According to DFT (PBEsol), a Ga2AgRhLa(100) slab (space group P4/nmm) (film 4.3 angstroms in thickness) has a mean density of states in a window of roughly ±0.2 eV centred on E_F of 0.543 states/eV per atom.

At the PET-OMat-S (machine-learned potential) level, the (100) surface of Ti2NbAl5 (space group I4/mmm) (9.8 Å film) shows a specific surface energy of 1.57 J/m2.

According to HSE06 hybrid DFT, bromine replacing oxygen in zircon-type yttrium orthovanadate (1/24 substitution) (remark: doubtful: it includes the strain energy of another functional's geometry) has a substitution energy of 4.17 eV.

At the HSE06 hybrid DFT level, Sb substituting for Bi (next to 6 Te) in GeBi4STe6 (space group P-3m1) (1 in 12) (remark: doubtful: it includes the strain energy of another functional's geometry) shows a substitution energy of 0.29 eV.

According to r2SCAN meta-GGA, Pt2Ge (space group P31m) has a mean density of states in a window of roughly ±0.4 eV centred on E_F of 0.228 states/eV per atom.

At the r2SCAN+D3(BJ) level, sodium replacing lithium in LiNbO3-type lithium tantalate (1/8 substitution) shows a computed maximum gap around the Fermi energy of 4.273 eV and a computed energy gap between occupied and unoccupied states of 4.273 eV. When undoped LiTaO3 (R3c) is measured, the band gap is 4.8 eV (powder, UV-vis diffuse reflectance).

At the RS-DDH+SOC level, carbon replacing silicon in Cu2MgSiSe4 (space group Pmn2_1) (1/4 substitution) shows a computed maximum gap around the Fermi energy of 1.897 eV and a computed energy gap between occupied and unoccupied states of 1.897 eV.

At the optB88-vdW level, Zn3IrNi2La3 (space group P-6) (remark: doubtful: it includes the strain energy of another functional's geometry) shows an E_f of -0.50 eV per atom.

At the HSE06 hybrid DFT level, Ag2YLa (space group Fm-3m) shows a mean density of states in a window of roughly ±0.4 eV centred on E_F of 0.681 states/eV per atom.

According to DFT-LDA, In substituting for Au (next to 4 Au and 8 Pd) in TiPd4Au3 (space group C2/m) (1 in 12) has a mean density of states in a window of roughly ±0.4 eV centred on E_F of 0.535 states/eV per atom.

At the r2SCAN+SOC level, an epsilon-SnCu3(001) slab (space group Pmmn) (film 9.6 angstroms in thickness) shows a specific surface energy of 0.87 J/m2.

According to HSE06 hybrid DFT, the (101) surface of Zr4AgZn (space group P4/mmm) (9.4 Å film) has a workfunction of 3.17 eV.